Calculated properties

Formula, Space group, Case, Functional, Volume [Å³ per atom], experiment
2H-CSi, -, (11-20)-plane biaxial strain: +2%, MEAM (force field), 10.7, unstrained CSi (P63mc): volume 10.34 Å³/atom (diffraction)
MoNbS8W2, P3m1, -, optB88-vdW, 18.8, -
Ga2Al3P2As3, Imm2, -, PET-MAD-S 1.6 (machine-learned potential), 21.9, -
BC8 Ge, -, -, PBEsol, 21.0, "Ge (Fd-3m): volume 22.64 Å³/atom (298 K, diffraction)"
Hf2In2O5Se2, I4/mmm, under 4 GPa pressure, PBEsol, 16.4, -
CoINiP, P3m1, -, PET-OMat-S (machine-learned potential), 20.2, -
Au2FeO4Sc, C2/m, -, SevenNet-0 (machine-learned potential), 13.6, -
Al, Fm-3m, -, rVV10, 16.4, volume 16.60 Å³/atom (diffraction)
MoS2Se2W, P3m1, "ε_[11-20] = +1%, uniaxial", PBE+D3(BJ), 18.6, -
Bi2ClLuO4, P4/mmm, (001)-plane biaxial strain: -0.5%, PET-OMat-S+D3(BJ) (machine-learned potential), 16.1, unstrained Bi2ClLuO4 (P4/mmm): volume 16.18 Å³/atom (diffraction)
WReO6, P4/mmm, -3% biaxial strain in the (110) plane, PET-MAD-S 1.6 (machine-learned potential), 12.9, -
HfGe2TiO8, Pmm2, +1% uniaxial strain along [010], PBE+D3(BJ), 11.2, -
S3Sb2, C2/m, -, LDA, 22.9, S3Sb2 (Pnma): volume 24.36 Å³/atom (diffraction)
Fe4O12V3Y, C2/m, -, PBE+U, 10.8, -
MnZnPI, Cm, +1.5% biaxial strain in the (010) plane, PBE, 27.0, -
defect chalcopyrite ZnGa2S4, I-4, -, PBE+D3(BJ), 20.5, -
Al2Si2Sr, P-3m1, under 1 GPa pressure, TPSS, 22.2, -
rhombohedral AlBiO3, R3c, -, PBEsol, 11.0, -
M'-YTaO4, P2/c, -, SevenNet-0 (machine-learned potential), 12.7, volume 12.22 Å³/atom (diffraction)
beta-N4Si3, -, -, PBE+D3, 10.6, "volume 10.39 Å³/atom (150 K, diffraction)"
CoRh, P-6m2, -, PBE, 12.8, -
Li3S4V, P-43m, -, PBEsol, 25.5, -
beta-BMo, Cmcm, under 2.5 GPa pressure, r2SCAN, 10.3, BMo (I41/amd) at ambient pressure: volume 10.23 Å³/atom (diffraction)
Ag2IInN2, I-4m2, -, vdW-DF-C09, 17.6, -
C5Ta3W2, R-3m, under 2 GPa pressure, r2SCAN, 10.8, -
CdHgTe5Zn3, Cm, "ε_[001] = +1%, uniaxial", Stillinger-Weber (force field), 30.5, -
B3N4Sc, P-6m2, -, rev-vdW-DF2, 10.8, -
2H-WSe2, P63/mmc, -, rev-vdW-DF2, 20.6, volume 20.26 Å³/atom (diffraction)
InBNSb, P3m1, -1.2% biaxial strain in the (0001) plane, PET-MAD-S 1.6 (machine-learned potential), 17.0, -
Al4CrNi15, P4/mmm, -, PBE, 11.2, -
Ge9Si, R3m, -3.6% biaxial strain in the (0001) plane, PET-OMAD-S (machine-learned potential), 21.3, -
Ga3InSe3Te, P3m1, -, MACE-MPA-0+D3(BJ) (machine-learned potential), 27.0, -